Calculated properties

We ran GFN1-xTB (tight binding) on Ag5Cl3I2 [Immm] (+2% biaxial strain in the (001) plane) and found that its electron effective mass is 0.55 m_0.

When Li$_{2}$NbBiO$_{6}$ [R3, #146] (-1% isotropic strain within the (0001) plane) is calculated with PBE, the electron effective mass is 0.65 m_0.

When InGaSe2 [P3m1] (-1.5% uniaxial strain along [11-20]) is calculated with PBEsol+D3(BJ), the electron effective mass is 0.07 m_0.

When B$_{3}$Sb$_{2}$As [Imm2, #44] (+0.75% isotropic strain within the (001) plane) is calculated with PBEsol, the electron effective mass is 0.30 m_0.

We ran GLLB-SC on PbCd$_{2}$F$_{6}$ [I4/mmm, #139] and found that its electron effective mass is 0.54 m_0.

We ran PBEsol on YScTi$_{2}$O$_{7}$ [C2, #5] (remark: doubtful) and found that its electron effective mass is 3.59 m_0.

When ordered Hf$_{0.5}$Zr$_{0.5}$O$_{2}$ [P2$_{1}$/m, #11] is calculated with r2SCAN, the electron effective mass is 0.92 m_0.

We ran GLLB-SC on SnSiO4 [Pmma] and found that its electron effective mass is 0.62 m_0.

When Hf$_{3}$SnO$_{8}$ [Pmm2, #25] is calculated with SCAN, the electron effective mass is 0.46 m_0.

We ran PBEsol on In$_{4}$GaScN$_{6}$ [Cm, #8] (constrained to the In$_{4}$GaAlN$_{6}$ lattice) and found that its electron effective mass is 0.17 m_0.

We ran PBEsol on h-boron nitride [P6$_{3}$/mmc, #194] (+1.6% axial strain in the [11-20] direction) and found that its electron effective mass is 0.52 m_0.

We ran rev-vdW-DF2 on Zn$_{3}$GeO$_{4}$ [R3m, #160] (remark: doubtful: the gap is so narrow that the bands may be inverted) and found that its electron effective mass is 0.16 m_0.

When HfSiC2 [P3m1] (+2% uniaxial strain along [0001], other dimensions held) is calculated with PBEsol, the electron effective mass is 0.37 m_0.

When Sn2ZrHfO6 [Pmm2] (on the lattice of Ge2ZrHfO6) is calculated with PBEsol, the electron effective mass is 0.31 m_0.

We ran r2SCAN on TiSi$_{4}$C$_{5}$ [R3m, #160] (under 6 GPa pressure) and found that its electron effective mass is 1.02 m_0.

We ran PBE on Ba4MgZnAs4 [I222] and found that its electron effective mass is 0.37 m_0.

When HfTi3O8 [Immm] (+1.5% uniaxial strain along [010]) is calculated with PBE (remark: doubtful), the electron effective mass is 1.07 m_0.

When GeSb$_{2}$S$_{4}$ [R3m, #160] (+0.5% axial strain in the [0001] direction) is calculated with LAK, the electron effective mass is 0.28 m_0.

We ran r2SCAN+D4 on Ga$_{2}$AlP$_{2}$As [P3m1, #156] and found that its electron effective mass is 0.37 m_0.

We ran PBE on Mg4SSeTe2 [Pm] and found that its electron effective mass is 0.21 m_0.

When ordered In$_{0.5}$Ga$_{0.5}$S [P3m1, #156] is calculated with PBE+D3(BJ), the electron effective mass is 0.16 m_0.

We ran PBEsol on Li2Sn2O5 [Ccc2] (+0.5% uniaxial strain along [010]) and found that its electron effective mass is 0.41 m_0.

Experimentally, SiO2 (amorphous) has an electron mass of 0.5 m_e (film, tunnelling effective mass, thermally grown thin oxide, Fowler-Nordheim tunnelling). We ran GLLB-SC on β-quartz silicon(IV) oxide and found that its electron effective mass is 0.56 m_0.

As measured, InP (P63mc) has an electron mass of 0.078 m_e (nanostructure, along c, magneto-photoluminescence up to 29 T). When WZ indium monophosphide is calculated with PBEsol, the electron effective mass is 0.04 m_0.

We ran rev-vdW-DF2 on InB$_{2}$N$_{3}$ [Fmm2, #42] and found that its electron effective mass is 0.41 m_0.

We ran revPBE on Li$_{2}$CuW$_{2}$O$_{8}$ [P-1, #2] (+3% axial strain in the [100] direction) and found that its electron effective mass is 1.33 m_0.

When Si$_{2}$GeO$_{6}$ [C2, #5] (uniaxially strained by +1% along [010], zero transverse strain) is calculated with optB88-vdW, the electron effective mass is 0.53 m_0.

When cubic CsPbBr3 [Pm-3m] (+0.75% biaxial strain in the (001) plane) is calculated with PBE, the electron effective mass is 0.23 m_0.

We ran optB88-vdW on Sc$_{5}$GaN$_{6}$ [P2/m, #10] and found that its electron effective mass is 0.23 m_0.

We ran PBEsol on Pb4SSeTe2 [Pmm2] (-0.8% biaxial strain in the (001) plane) (remark: doubtful: the gap is so narrow that the bands may be inverted) and found that its electron effective mass is 0.12 m_0.

We ran PBEsol on Rb$_{2}$AgTaS$_{4}$ [Fddd, #70] (constrained to the Cs$_{2}$AgTaS$_{4}$ lattice) (remark: doubtful) and found that its electron effective mass is 1.40 m_0.

We ran PBE on LiCuIn$_{2}$Te$_{4}$ [I-4, #82] (+3% isotropic strain within the (001) plane) and found that its electron effective mass is 0.09 m_0.